Within B3PW91, Cd1 Ga1 Sb1 Te1 in R3m, rhombohedral (+1.5% biaxial strain in the (0001) plane) is found to have a mean atomic volume of 32.8 Å³/atom.

O2 Si1 in Ama2, orthorhombic was studied in PBEsol (remark: without LO-TO splitting), where its top zone-centre optical mode equals 1184 cm^-1. As measured, O2 Si1 (P42/mnm) has a highest zone-centre phonon of 966.2 cm⁻¹ (Raman).

Within PET-MAD-S 1.6 (machine-learned potential), KHg2AlS4 in I222 is found to have a mean atomic volume of 26.1 Å³/atom.

MgCd2Zn3O6 in R3 was studied in r2SCAN, where its average electron effective mass equals 0.19 m0.

Within HSE06, Fe1 La2 O6 Ti1 in P21/c, monoclinic is found to have a maximum site-projected spin moment of 3.563 Bohr magnetons.

Nb1 Pt3 in Pm-3m, cubic (+1% biaxial strain in the (001) plane) was studied in BEEF-vdW (remark: without LO-TO splitting), where its top zone-centre optical mode equals 156 cm^-1.

Within r2SCAN, SrAg2P2 in I4/mmm (on the lattice of SrPd2P2) is found to have a ρλ figure of merit for c-axis transport of 59.19 10⁻¹⁶ Ω m².

Within HSE06, Cu2Al2S3Te in C2 is found to have a computed minimum direct energy gap of 2.400 eV.

Within MACE-MPA-0 (machine-learned potential), Al2 La1 Pt2 Sc1 in P-3m1, trigonal is found to have a lowest optical phonon frequency at Γ (imaginary shown as negative) of 63.48 cm^-1.

Bi3 Ga1 Hf2 in P-4m2, tetragonal was studied in HSE06, where its mean atomic volume equals 24.0 Å³/atom.

Within r2SCAN, Mo6 Nb1 W3 in Amm2, orthorhombic (remark: doubtful) is found to have a ΔE_mix vs. I4/mmm W2Mo3 and I4/mmm Nb2Mo3 of -9.548 meV per atom.

Within PBEsol, Hf4 Rh1 Zr1 in P4/mmm, tetragonal is found to have a DOS near E_F (about ±0.2 eV) of 1.025 states/eV per atom, a modulus of rigidity (Hill average) of 51.00 GPa, an E_Hill of 134.5 GPa, an elastic stiffness constant C11 of 203.8 GPa, an elastic stiffness constant C12 of 81.99 GPa and an elastic stiffness constant C13 of 101.9 GPa.

Within r2SCAN, Ag1 Cl1 S1 Sr1 in P4/nmm, tetragonal (+2.4% uniaxial strain along [001], other dimensions held) is found to have a static dielectric constant κ of 53.9.

Pb2 S4 Si1 in Ama2, orthorhombic was studied in r2SCAN (remark: without LO-TO splitting), where its top zone-centre optical mode equals 515 cm^-1.

Rh2Sn3Ge in Fmm2 was studied in PBEsol (remark: without LO-TO splitting), where its top zone-centre optical mode equals 247 cm^-1.

Within SevenNet-0+D3(BJ) (machine-learned potential), Br1 Cd1 H1 O1 in P63mc, hexagonal (+4.5% biaxial strain in the (0001) plane) is found to have an E_strained − E_unstrained of 14.71 meV per atom and a mean in-plane normal stress in the tension-positive convention of 3.041 GPa.